{"formula": "half-Heusler ScNiSb", "sg": "F-43m", "case": "+1.5% biaxial strain in the (001) plane", "xc": "DFT (PBEsol)", "atomic volume [A^3/atom]": 18.7}
{"formula": "hexagonal-diamond Ge", "xc": "PET-OMAD-S (machine-learned potential)", "atomic volume [A^3/atom]": 22.8, "observed": "Ge (Fd-3m): volume = 22.64 Å³/atom (298 K, diffraction)"}
{"formula": "AlAg", "sg": "P4/nmm", "xc": "EAM (force field)", "atomic volume [A^3/atom]": 16.7, "observed": "AlAg (R-3m): volume = 17.18 Å³/atom (diffraction)"}
{"formula": "Sr2NCl", "sg": "R-3m", "xc": "LAK", "atomic volume [A^3/atom]": 23.4, "observed": "volume = 22.81 Å³/atom (diffraction)"}
{"formula": "B1 HfC", "case": "-1% biaxial strain in the (110) plane", "xc": "DFT (PBE)", "atomic volume [A^3/atom]": 12.4}
{"formula": "Ba", "sg": "Im-3m", "case": "+1.2% uniaxial strain along [111]", "xc": "DFT (PBEsol)", "atomic volume [A^3/atom]": 58.8, "observed": "unstrained Ba (Im-3m): volume = 63.44 Å³/atom (300 K, diffraction)"}
{"formula": "B2AsSb", "sg": "P-4m2", "case": "at 8 GPa", "xc": "PET-OMat-S (machine-learned potential)", "atomic volume [A^3/atom]": 15.1}
{"formula": "w-AlN", "case": "at 4 GPa", "xc": "MEAM (force field)", "atomic volume [A^3/atom]": 10.3, "observed": "AlN (P63mc) at ambient pressure: volume = 10.43 Å³/atom (diffraction)"}
{"formula": "B2 AuZn", "xc": "DFT (PBE)", "atomic volume [A^3/atom]": 16.2, "observed": "volume = 15.48 Å³/atom (diffraction)"}
{"formula": "InGa2AlAs4", "sg": "P-4m2", "xc": "SCAN", "atomic volume [A^3/atom]": 24.1}
{"formula": "WV2", "sg": "Fd-3m", "xc": "DFT (PBEsol)", "atomic volume [A^3/atom]": 13.8}
{"formula": "AuCu3-type Pt3Lu", "xc": "PET-OMAD-S (machine-learned potential)", "atomic volume [A^3/atom]": 16.4, "observed": "volume = 16.33 Å³/atom (diffraction)"}
{"formula": "rock-salt RbF", "sg": "Fm-3m", "xc": "rSCAN", "atomic volume [A^3/atom]": 22.2, "observed": "volume = 22.43 Å³/atom (diffraction)"}
{"formula": "B3N2As", "sg": "I-4m2", "xc": "PET-MAD-S 1.6+D3(BJ) (machine-learned potential)", "atomic volume [A^3/atom]": 8.0}
{"formula": "wurtzite InN", "sg": "P63mc", "case": "-1.6% biaxial strain in the (0001) plane", "xc": "rSCAN", "atomic volume [A^3/atom]": 15.3, "observed": "unstrained InN (P63mc): volume = 15.39 Å³/atom (diffraction)"}
{"formula": "bcc Sn", "xc": "DFT (PBEsol)", "atomic volume [A^3/atom]": 26.0, "observed": "Sn (I41/amd): volume = 27.05 Å³/atom (diffraction)"}
{"formula": "rock-salt BaS", "sg": "Fm-3m", "case": "-1% biaxial strain in the (001) plane", "xc": "PBE+D3", "atomic volume [A^3/atom]": 32.3, "observed": "unstrained BaS (Fm-3m): volume = 32.58 Å³/atom (diffraction)"}
{"formula": "BaAlSiH", "sg": "P3m1", "xc": "PET-MAD-S 1.6 (machine-learned potential)", "atomic volume [A^3/atom]": 21.1}
{"formula": "rock-salt ScS", "xc": "DFT (PBE)", "atomic volume [A^3/atom]": 17.8, "observed": "volume = 17.23 Å³/atom (diffraction)"}
{"formula": "Li2CN2", "sg": "I4/mmm", "xc": "DFT (r2SCAN)", "atomic volume [A^3/atom]": 11.6, "observed": "volume = 11.78 Å³/atom (diffraction)"}
{"formula": "MgC2", "sg": "I4/mmm", "xc": "DFT (PBE)", "atomic volume [A^3/atom]": 12.4}
{"formula": "elpasolite Cs2AgBiCl6", "xc": "SCAN", "atomic volume [A^3/atom]": 31.2, "observed": "volume = 31.43 Å³/atom (293 K, diffraction)"}
{"formula": "silver subfluoride (Ag2F)", "sg": "P-3m1", "case": "+2% uniaxial strain along [1-100]", "xc": "MACE-MPA-0 (machine-learned potential)", "atomic volume [A^3/atom]": 15.5, "observed": "unstrained Ag2F (P-3m1): volume = 14.56 Å³/atom (diffraction)"}
{"formula": "Ag2PtCl6", "sg": "Fm-3m", "xc": "PET-OMat-S (machine-learned potential)", "atomic volume [A^3/atom]": 24.1}
{"formula": "β-ZrNCl", "case": "at 3 GPa", "xc": "PBE+D3(BJ)", "atomic volume [A^3/atom]": 16.3, "observed": "ZrNCl (R-3m) at ambient pressure: volume = 17.29 Å³/atom (diffraction)"}
{"formula": "ScSe", "sg": "P63/mmc", "xc": "PET-OMAD-S (machine-learned potential)", "atomic volume [A^3/atom]": 19.9, "observed": "ScSe (Fm-3m): volume = 20.09 Å³/atom (diffraction)"}
{"formula": "MgCd2Se3", "sg": "P3m1", "xc": "SCAN", "atomic volume [A^3/atom]": 27.8}
{"formula": "B1 TaC", "case": "+2.4% uniaxial strain along [001]", "xc": "MACE-MPA-0 (machine-learned potential)", "atomic volume [A^3/atom]": 11.3, "observed": "unstrained TaC (Fm-3m): volume = 11.04 Å³/atom (diffraction)"}
{"formula": "2H-SiC", "case": "-1.2% uniaxial strain along [0001]", "xc": "DFT (LDA)", "atomic volume [A^3/atom]": 10.0, "observed": "unstrained SiC (P63mc): volume = 10.34 Å³/atom (diffraction)"}
{"formula": "CdCl2", "sg": "R-3m", "case": "+1.2% biaxial strain in the (0001) plane", "xc": "PBE+D3(BJ)", "atomic volume [A^3/atom]": 25.1, "observed": "unstrained CdCl2 (R-3m): volume = 24.94 Å³/atom (diffraction)"}
{"formula": "face-centered cubic Ir", "case": "+1.5% biaxial strain in the (001) plane", "xc": "PET-OMat-S (machine-learned potential)", "atomic volume [A^3/atom]": 14.8, "observed": "unstrained Ir (Fm-3m): volume = 14.15 Å³/atom (diffraction)"}
{"formula": "PdZnF6", "sg": "R-3", "xc": "PET-OMAD-S (machine-learned potential)", "atomic volume [A^3/atom]": 12.3, "observed": "volume = 12.10 Å³/atom (diffraction)"}